Simulation summary

| Formula | Space group | System | Method | Remark | Result | measured |
|---|---|---|---|---|---|---|
| tungstic oxide (WO3) | Pbcm | -1.5% uniaxial deformation along [100] | HSE06 hybrid DFT | - | V/N 14 A^3/atom | unstrained WO3 (P21/c): volume = 13.24 Å³/atom (diffraction) |
| ScAlGe | Cmcm | - | HSE06 hybrid DFT | - | calculated E_gap 0.0 eV | - |
| ordered Al0.5In0.25Ga0.25Te0.5Se0.25S0.25 | Cm | - | r2SCAN+D3(BJ) | doubtful | effective mass of electrons 0.41 m_e | - |
| Tl3NbO4 | Imm2 | - | HSE06 hybrid DFT | - | calculated E_gap 3.4 eV | - |
| La2CrMoO8 | C2 | +3% uniaxial deformation along [001] | r2SCAN meta-GGA | - | calculated E_gap 0.6 eV | - |
| Ba4C3F | Pm-3m | constrained to the Ba4O3F lattice | r2SCAN-L | - | electronic density of states near the Fermi level (within about 0.2 eV) 1.220 states/eV per atom | - |
| Co2HfSi2 | I4/mmm | - | CHGNet 0.3.0 (machine-learned potential) | - | V/N 13 A^3/atom | - |
| RbAsCl2F2 | C2 | - | DD-RSH-CAM | - | calculated E_gap 7.8 eV | - |